Calculated properties

CaSn2Ge2 (#164) by PBE+D3(BJ) -> cell volume per atom 26 Å3/atom
MgO (#225) by LAK -> cell volume per atom 9 Å3/atom; vs expt.: volume = 9.35 Å³/atom (300 K, diffraction)
anatase (TiO2), (001) plane strained biaxially by -1% by Buckingham (force field) -> cell volume per atom 11 Å3/atom; vs expt.: unstrained TiO2 (I41/amd): volume = 12.01 Å³/atom (diffraction)
face-centered cubic Pd, uniaxial [001] strain of -1.2% by PBE -> cell volume per atom 15 Å3/atom; vs expt.: unstrained Pd (Fm-3m): volume = 14.75 Å³/atom (diffraction)
CuPt-type In0.5Al0.5P by PET-OMAD-S (machine-learned potential) -> cell volume per atom 23 Å3/atom
ordered Hg0.5Zn0.5S (#156) by PBEsol -> cell volume per atom 22 Å3/atom
Al2NP (#160) by PBE -> cell volume per atom 15 Å3/atom
MoCoNiCu (#119) by EAM (force field) -> cell volume per atom 12 Å3/atom
B1 BaS by PET-OMat-S+D3(BJ) (machine-learned potential) -> cell volume per atom 33 Å3/atom; vs expt.: volume = 32.58 Å³/atom (diffraction)
InGa2N3 (P3m1) by PET-OMat-S (machine-learned potential) -> cell volume per atom 13 Å3/atom
zinc blende AlP (#216), uniaxial [111] strain of +1% by GFN1-xTB (tight binding) -> cell volume per atom 22 Å3/atom
ordered Ba0.25Ca0.75S (#221) by PBE -> cell volume per atom 26 Å3/atom